Calculated properties

| Formula | Symmetry | Functional | Bulk modulus [GPa] | expt. |
|---|---|---|---|---|
| monoclinic ordered SrIn<sub>1.5</sub>Al<sub>0.5</sub> | Cm, #8 | DFT-r2SCAN | 42 | - |
| ilmenite-type calcium tin oxide | - | DFT-r2SCAN | 138 | CaSnO3 (Pnma): bulk modulus = 167.2 GPa (powder, ultrasonic interferometry) |
| hexagonal Y<sub>3</sub>CoGa<sub>5</sub> | P-62m, #189 | DFT-r2SCAN | 90 | - |
| tetragonal YZr<sub>2</sub>Al<sub>2</sub> | P4/mbm, #127 | DFT-r2SCAN | 91 | - |
| tetragonal La<sub>2</sub>Pd<sub>5</sub>Ge | I4mm, #107 | DFT-r2SCAN | 78 | - |
| tetragonal spinel cadmium manganite | - | r2SCAN+U | 132 | - |
| Mg2TeSe | Cm | r2SCAN+rVV10 | 44 | - |
| triclinic PbWO<sub>3</sub>(SeO<sub>3</sub>) | P-1, #2 | DFT-r2SCAN | 57 | - |
| Ti2NbNi2Al5 | P4/mbm | DFT-r2SCAN | 146 | - |
| Pb4IF7 | Cmcm | DFT-r2SCAN | 43 | - |
| Ca2CuAuAs2 | P-6m2 | DFT-r2SCAN | 69 | - |
| tetragonal HfIr<sub>4</sub>Zn<sub>2</sub>Sn | P4/mmm, #123 | DFT-r2SCAN | 225 | - |
| rhombohedral ordered Y<sub>2</sub>ZnGa<sub>0.5</sub>Al<sub>0.5</sub> | R-3m, #166 | DFT-r2SCAN | 68 | - |
| orthorhombic NiPt<sub>6</sub>Zn<sub>5</sub> | Immm, #71 | DFT-r2SCAN | 199 | - |
| PtAuSb4 | P21/c | DFT-r2SCAN | 96 | - |
| orthorhombic BaAg<sub>10</sub>Zn<sub>2</sub> | Fmmm, #69 | DFT-r2SCAN | 77 | - |